{"compound": "cubic perovskite potassium trifluoronickelate", "expt.": "density = 3.99 g/cm³ (perovskite)", "method": "r²SCAN+U", "theoretical density [g cm⁻³]": 3.97, "decomposition energy ΔEd (compound minus competing phases) [meV per atom]": -23}
{"compound": "(As4S4)(NH3)2", "space_group": "P1", "method": "r²SCAN+D4", "average volume per atom [Å³ per atom]": 17.5}
{"compound": "Au1 Cl1 Cs1 F2", "space_group": "I4/mmm", "method": "r²SCAN+rVV10", "theoretical density [g cm⁻³]": 5.45, "decomposition energy ΔEd (compound minus competing phases) [meV per atom]": 63, "cohesive energy [eV per atom]": 3.23}
{"compound": "CrB-type ThCo", "method": "r2SCAN", "ΔEf [eV per atom]": -0.17}
{"compound": "chalcopyrite LiGaTe2", "space_group": "I-42d", "method": "HSE06", "average volume per atom [Å³ per atom]": 30.1}
{"compound": "manganous oxide", "space_group": "Pmn2_1", "expt.": "MnO (cubic, Fm-3m): formation enthalpy = -385 kJ/mol, or -2 eV/atom (298 K)", "method": "PBE+U", "ΔEf [eV per atom]": -1.98}
{"compound": "RbPF6", "space_group": "R-3", "method": "r2SCAN", "average volume per atom [Å³ per atom]": 14.2}
{"compound": "Fe1 Ru1", "space_group": "Pm-3m", "method": "r2SCAN", "average volume per atom [Å³ per atom]": 13.0}
{"compound": "Cr1 Fe1 O3", "space_group": "Cmc2_1", "method": "r²SCAN+U", "average volume per atom [Å³ per atom]": 10.5}
{"compound": "TaAl2B6", "space_group": "P6/mmm", "system": "no spin", "method": "PBE", "compression modulus [GPa]": 210}
{"compound": "Br6 Ce1 Cs2 Na1", "space_group": "Fm-3m", "method": "r²SCAN+rVV10", "remark": "the magnetic order is undecided", "largest atomic magnetic moment [Bohr magnetons]": 1.00, "saturation magnetization [T]": 0.03, "energy by which FM order is favored over the best competing order [meV per magnetic atom]": 0.0}
{"compound": "Bi1 Na1 Sr1", "space_group": "P-62m", "method": "PBE", "computed energy gap [eV]": 0.19}
{"compound": "Eu2Au2Cd", "space_group": "Immm", "method": "r2SCAN", "net magnetization [μB per atom]": 2.88}
{"compound": "Cl2 H1 Lu1 O1", "space_group": "C2/m", "method": "r²SCAN+D4", "computed offset of the lowest direct gap above the band gap Eg in a free-standing single layer [eV]": 0.11, "IP of the freestanding monolayer [eV]": 8.04, "vacuum level difference across the freestanding monolayer [eV]": 0.00, "computed band gap increase from bulk to freestanding monolayer [eV]": 0.40, "2D magnetization M2D of a freestanding layer [μB per nm²]": 0}
{"compound": "Cd1 Mg1 S2", "space_group": "P3m1", "method": "r²SCAN+rVV10", "net magnetization [μB per atom]": 0.00}
{"compound": "Cl8 Li6 Ni1", "space_group": "Fm-3m", "method": "r²SCAN+U", "computed direct band gap [eV]": 3.51}
{"compound": "Ca1 K4 Te3", "space_group": "I4/mcm", "method": "PBE", "theoretical density [g cm⁻³]": 3.29, "decomposition energy ΔEd (compound minus competing phases) [meV per atom]": 134, "cohesive energy [eV per atom]": 2.64}
{"compound": "Ca2 Mg1 P2", "space_group": "Pmc2_1", "method": "HSE06", "computed direct band gap [eV]": 1.99}
{"compound": "B1 Ge1 Li1 O4", "space_group": "I-4", "method": "PBE", "theoretical density [g cm⁻³]": 3.54, "decomposition energy ΔEd (compound minus competing phases) [meV per atom]": -21, "cohesive energy [eV per atom]": 5.52}
{"compound": "β-trimagnesium diarsenide", "space_group": "P-3m1", "expt.": "Mg3As2 (cubic, Ia-3): band gap = 2.6 eV", "method": "HSE06", "computed direct band gap [eV]": 1.77}
{"compound": "Ba1 Be3 O4", "space_group": "P6_322", "method": "r2SCAN", "average volume per atom [Å³ per atom]": 10.8}
{"compound": "CaGa2Se4", "space_group": "Pc", "method": "r²SCAN+D3", "ΔEf [eV per atom]": -1.11}
{"compound": "Cl1 Cu1 Pt1 Te2", "space_group": "P3m1", "method": "the learned potential PET-MAD, at its own relaxed structure and not DFT's", "volume after relaxation with a machine learning potential [Å³ per atom]": 24.87, "MLIP formation energy (MLIP-relaxed structures) [eV per atom]": -0.506, "MLIP energy above competing phases (MLIP-relaxed structures) [meV per atom]": 4}
{"compound": "CaAgAs", "space_group": "Pnma", "method": "PBE", "net magnetization [μB per atom]": 0.00}
{"compound": "P1 Re1 Ru1", "space_group": "Pnma", "method": "r2SCAN", "theoretical density [g cm⁻³]": 13.33, "decomposition energy ΔEd (compound minus competing phases) [meV per atom]": 75, "cohesive energy [eV per atom]": 6.09, "DOS at the Fermi level [per eV per atom]": 0.18}
{"compound": "Cs4CdNi3F12", "space_group": "R-3m", "method": "r²SCAN+U", "compression modulus [GPa]": 54}
{"compound": "Ba1 N2 O2 Si2", "space_group": "Pbcn", "method": "HSE06", "computed direct band gap [eV]": 4.47}
{"compound": "As2 Ni1 Rb2", "space_group": "Cmcm", "method": "r2SCAN", "ΔEf [eV per atom]": -0.50}
{"compound": "YbHfTa3Ge4", "space_group": "P-1", "system": "no spin", "method": "r2SCAN", "ΔEf [eV per atom]": -0.61}
{"compound": "Ge1 Mn2 O6", "space_group": "P-31m", "method": "r2SCAN", "net magnetization [μB per atom]": 0.00}
{"compound": "Ba2 O5 W1", "space_group": "P4mm", "method": "r2SCAN", "net magnetization [μB per atom]": 0.00}
{"compound": "Pt1 Sc1 Sn1", "space_group": "P-62c", "expt.": "volume = 19.13 Å³/atom (diffraction)", "method": "r2SCAN", "average volume per atom [Å³ per atom]": 19.5}